Simulation summary

DFT-PBEsol predicts that Fe3B [Cmcm] has a calculated bandgap of 0.00 eV.
GW (G0W0@LDA) predicts that t-zirconium oxide has a calculated bandgap of 5.75 eV. Experiment gives ZrO2 (P42/nmc) a band gap of 5.8 eV (tetragonal).
DFT-PBE predicts that alpha-strontium disilicide has a calculated bandgap of 0.00 eV. Experiment gives SrSi2 (P4132) a band gap of 0.04 eV (infrared optical conductivity).
DFT (LDA) gives bcc elemental iron [Im-3m, no. 229] (+1.5% [110] uniaxial strain) a calculated bandgap of 0.00 eV. In experiments on unstrained Fe (Im-3m), the band gap is 0 eV (a metal, no gap).